formula, symmetry, case, functional, remark, result, measured
ZnMgO2, "P-6m2, No. 187", -0.75% biaxial strain in the (10-10) plane, PBEsol, -, lattice parameter c 4.244 angstrom; calculated density 4.541 g/cm3; nearest-neighbor distance averaged over all atoms 2.009 angstrom; min. O–1NN distance 2.008 angstrom; longest O bond length in the first coordination shell 2.122 angstrom; lattice strain perpendicular to the (10-10) planes 0.914 %, -
GeSi3C3Sn, P3m1, +1.5% biaxial strain in the (10-10) plane, PBEsol, -, lattice parameter c 11.68 angstrom; calculated density 4.543 g/cm3; nearest-neighbor distance averaged over all atoms 1.997 angstrom; min. Ge–1NN distance 2.300 angstrom; longest Ge bond length in the first coordination shell 2.420 angstrom; lattice strain perpendicular to the (10-10) planes -0.979 %, -
CuAu-type copper indium sulfide, -, +2% uniaxial strain along [100], PBEsol, -, lattice parameter c 5.375 angstrom; calculated density 4.811 g/cm3; nearest-neighbor distance averaged over all atoms 2.341 angstrom; min. Cu–1NN distance 2.290 angstrom; longest Cu bond length in the first coordination shell 2.298 angstrom; mean transverse normal strain -0.659 %, "unstrained CuInS2 (chalcopyrite, I-42d): density 4.75 g/cm³; unstrained CuInS2 (P-4m2): a = 3.932, c = 5.498 Å (single crystal, single-crystal X-ray diffraction)"
ZnMgSe2, "P-4m2, No. 115", +1% biaxial strain in the (100) plane, PBE, -, lattice parameter c 5.946 angstrom; calculated density 4.024 g/cm3; nearest-neighbor distance averaged over all atoms 2.529 angstrom; min. Se–1NN distance 2.505 angstrom; longest Se bond length in the first coordination shell 2.596 angstrom; lattice strain perpendicular to the (100) planes -0.754 %, -
HgGaTe2, R-3m, -, PBEsol, doubtful, lattice parameter c 20.84 angstrom, -
ScGa2InN4, "P-42m, No. 111", -1% uniaxial strain along [100], PBEsol, -, lattice parameter c 4.813 angstrom; calculated density 5.673 g/cm3; nearest-neighbor distance averaged over all atoms 2.005 angstrom; min. N–1NN distance 1.970 angstrom; longest N bond length in the first coordination shell 2.140 angstrom; mean transverse normal strain 0.391 %, -
HfNbN2, P-6m2, +1% uniaxial strain along [11-20], PBEsol, -, lattice parameter c 5.492 angstrom; calculated density 11.35 g/cm3; nearest-neighbor distance averaged over all atoms 2.207 angstrom; min. Nb–1NN distance 2.195 angstrom; longest Nb bond length in the first coordination shell 2.207 angstrom; mean transverse normal strain -0.242 %, -
Sn2LaRbO6, "P4/mmm, No. 123", -0.75% biaxial strain in the (100) plane, PBEsol, -, lattice parameter c 8.126 angstrom; calculated density 6.902 g/cm3; nearest-neighbor distance averaged over all atoms 2.184 angstrom; min. Rb–1NN distance 2.874 angstrom; longest Rb bond length in the first coordination shell 3.093 angstrom; lattice strain perpendicular to the (100) planes 0.464 %, -
Si3CGe2, P3m1, -0.5% biaxial strain in the (10-10) plane, PBEsol, -, lattice parameter c 9.034 angstrom; calculated density 3.886 g/cm3; nearest-neighbor distance averaged over all atoms 2.141 angstrom; min. Ge–1NN distance 2.296 angstrom; longest Ge bond length in the first coordination shell 2.368 angstrom; lattice strain perpendicular to the (10-10) planes 0.376 %, -
ZnMgGe2O6, "R3, No. 146", -1.2% uniaxial strain along [11-20], PBEsol, -, lattice parameter c 13.87 angstrom; calculated density 5.597 g/cm3; nearest-neighbor distance averaged over all atoms 1.896 angstrom; min. Zn–1NN distance 1.981 angstrom; longest Zn bond length in the first coordination shell 1.991 angstrom; mean transverse normal strain 0.372 %, -
Al5In2, "R-3m, No. 166", -1.2% uniaxial strain along [11-20], PBE, -, lattice parameter c 51.33 angstrom; calculated density 4.356 g/cm3; nearest-neighbor distance averaged over all atoms 2.871 angstrom; min. In–1NN distance 3.014 angstrom; longest In bond length in the first coordination shell 3.275 angstrom; mean transverse normal strain 0.731 %, -
ScBN2, P-6m2, -, rVV10, doubtful, lattice parameter c 6.733 angstrom, -
Zr2SSe3, "P3m1, No. 156", -, PBE+D3(BJ), doubtful, lattice parameter c 12.42 angstrom, -
HfSi3C2Ge2, P3m1, at 12 GPa, PBE, doubtful, lattice parameter c 13.48 angstrom, -
OsTiP, "P-62m, No. 189", -2% biaxial strain in the (10-10) plane, r2SCAN, -, lattice parameter c 3.634 angstrom; calculated density 11.00 g/cm3; nearest-neighbor distance averaged over all atoms 2.428 angstrom; min. Os–1NN distance 2.344 angstrom; longest Os bond length in the first coordination shell 2.934 angstrom; lattice strain perpendicular to the (10-10) planes 1.636 %, "unstrained OsTiP (P-62m): a = 6.285, c = 3.625 Å (powder X-ray diffraction)"
PtMoS4, "P-6m2, No. 187", +1.6% uniaxial strain along [11-20], PBE+D3(BJ), -, lattice parameter c 11.72 angstrom; calculated density 6.444 g/cm3; nearest-neighbor distance averaged over all atoms 2.414 angstrom; min. S–1NN distance 2.411 angstrom; longest S bond length in the first coordination shell 2.436 angstrom; mean transverse normal strain -0.429 %, -
CuPbO2, P4mm, at 3 GPa, PBEsol, doubtful, lattice parameter c 3.625 angstrom, -
Ca3BN3, "P4/mmm, No. 123", +2.25% uniaxial strain along [100], PBEsol, -, lattice parameter c 8.022 angstrom; calculated density 2.828 g/cm3; nearest-neighbor distance averaged over all atoms 1.895 angstrom; min. N–1NN distance 1.354 angstrom; longest N bond length in the first coordination shell 2.517 angstrom; mean transverse normal strain -0.469 %, "unstrained Ca3BN3 (P4/mmm): a = 3.549, c = 8.214 Å (diffraction)"
SnMg2GeO6, "R3, No. 146", +2% biaxial strain in the (11-20) plane, PBE, -, lattice parameter c 14.08 angstrom; calculated density 5.085 g/cm3; nearest-neighbor distance averaged over all atoms 1.983 angstrom; min. O–1NN distance 1.896 angstrom; longest O bond length in the first coordination shell 2.226 angstrom; lattice strain perpendicular to the (11-20) planes -1.382 %, -
SiGe, "R-3m, No. 166", +2% uniaxial strain along [11-20], PBE, -, lattice parameter c 19.36 angstrom; calculated density 3.738 g/cm3; nearest-neighbor distance averaged over all atoms 2.398 angstrom; min. Ge–1NN distance 2.432 angstrom; longest Ge bond length in the first coordination shell 2.497 angstrom; mean transverse normal strain -0.386 %, -
GaInN2, "P-4m2, No. 115", -2% uniaxial strain along [100], PBE, -, lattice parameter c 4.900 angstrom; calculated density 6.442 g/cm3; nearest-neighbor distance averaged over all atoms 2.032 angstrom; min. N–1NN distance 1.985 angstrom; longest N bond length in the first coordination shell 2.163 angstrom; mean transverse normal strain 0.528 %, -
2H-aluminum nitride, -, -0.8% biaxial strain in the (10-10) plane, LDA, -, lattice parameter c 4.894 angstrom; calculated density 3.392 g/cm3; nearest-neighbor distance averaged over all atoms 1.865 angstrom; min. Al–1NN distance 1.865 angstrom; longest Al bond length in the first coordination shell 1.876 angstrom; lattice strain perpendicular to the (10-10) planes 0.517 %, "unstrained AlN (cph, P63mc): a = 3.11, c = 4.965 Å; unstrained AlN (wurtzite, P63mc): density 3.3 g/cm³ (298 K)"
alpha-cristobalite SiO2, P41212, -, PBEsol, doubtful, lattice parameter c 7.036 angstrom, "a = 4.973, c = 6.924 Å (α-cristobalite)"
chalcopyrite copper aluminum disulfide, -, +1% uniaxial strain along [100], PBE, -, lattice parameter c 10.51 angstrom; calculated density 3.410 g/cm3; nearest-neighbor distance averaged over all atoms 2.293 angstrom; min. S–1NN distance 2.282 angstrom; longest S bond length in the first coordination shell 2.327 angstrom; mean transverse normal strain -0.365 %, "unstrained CuAlS2 (I-42d): a = 5.31, c = 10.42 Å (experimental value quoted from Hahn et al.); unstrained CuAlS2 (chalcopyrite, I-42d): density 3.47 g/cm³"
CuCl (copper(I) chloride), "I4_1/amd, No. 141", +0.8% uniaxial strain along [100], PBEsol, -, lattice parameter c 8.789 angstrom; calculated density 4.055 g/cm3; nearest-neighbor distance averaged over all atoms 2.124 angstrom; min. Cu–1NN distance 2.124 angstrom; longest Cu bond length in the first coordination shell 2.124 angstrom; mean transverse normal strain -0.246 %, "unstrained CuCl (nantokite, F-43m): density 4.136 g/cm³ (synthetic)"
SnHfSr2O6, "I4/m, No. 87", -2% uniaxial strain along [110], PBE, -, lattice parameter c 8.347 angstrom; calculated density 6.911 g/cm3; nearest-neighbor distance averaged over all atoms 2.176 angstrom; min. Sr–1NN distance 2.622 angstrom; longest Sr bond length in the first coordination shell 2.861 angstrom; mean transverse normal strain 0.427 %, -
MoHfN2, "P-3m1, No. 164", +0.8% biaxial strain in the (10-10) plane, PBE, -, lattice parameter c 5.854 angstrom; calculated density 11.26 g/cm3; nearest-neighbor distance averaged over all atoms 2.237 angstrom; min. Mo–1NN distance 2.223 angstrom; longest Mo bond length in the first coordination shell 2.226 angstrom; lattice strain perpendicular to the (10-10) planes -0.537 %, -
alpha-zinc phosphide, "P4_2/nmc, No. 137", -0.8% uniaxial strain along [100], PBE, -, lattice parameter c 11.46 angstrom; calculated density 4.581 g/cm3; nearest-neighbor distance averaged over all atoms 2.365 angstrom; min. Zn–1NN distance 2.332 angstrom; longest Zn bond length in the first coordination shell 2.610 angstrom; mean transverse normal strain 0.204 %, "unstrained Zn3P2 (P42/nmc): density 4.54 g/cm³ (300 K, X-ray); unstrained Zn3P2 (tetragonal, P42/nmc): a = 8.097, c = 11.45 Å"
HfTiCN, "R3m, No. 160", +1% uniaxial strain along [11-20], PBE, -, lattice parameter c 15.36 angstrom; calculated density 9.423 g/cm3; nearest-neighbor distance averaged over all atoms 2.203 angstrom; min. Hf–1NN distance 2.251 angstrom; longest Hf bond length in the first coordination shell 2.267 angstrom; mean transverse normal strain -0.208 %, -
FeCo, "P-3m1, No. 164", -1% biaxial strain in the (10-10) plane, PBEsol, doubtful, lattice parameter c 7.780 angstrom; calculated density 9.452 g/cm3; nearest-neighbor distance averaged over all atoms 2.383 angstrom; min. Co–1NN distance 2.410 angstrom; longest Co bond length in the first coordination shell 2.456 angstrom; lattice strain perpendicular to the (10-10) planes 0.570 %, "unstrained FeCo (phase not stated): density 8.3 g/cm³ (Permendur, nominal 50% Co)"
IrBa2O4, "I4/mmm, No. 139", -1.5% uniaxial strain along [100], LDA, -, lattice parameter c 13.09 angstrom; calculated density 8.712 g/cm3; nearest-neighbor distance averaged over all atoms 2.164 angstrom; min. Ir–1NN distance 1.944 angstrom; longest Ir bond length in the first coordination shell 2.035 angstrom; mean transverse normal strain 0.506 %, "unstrained IrBa2O4 (K2NiF4-type layered perovskite, tetragonal, I4/mmm): a = 4.03, c = 13.333 Å"
InLa3, "P6_3/mmc, No. 194", -1.2% biaxial strain in the (10-10) plane, PBEsol, -, lattice parameter c 5.492 angstrom; calculated density 7.256 g/cm3; nearest-neighbor distance averaged over all atoms 3.293 angstrom; min. La–1NN distance 3.251 angstrom; longest La bond length in the first coordination shell 3.854 angstrom; lattice strain perpendicular to the (10-10) planes 1.119 %, -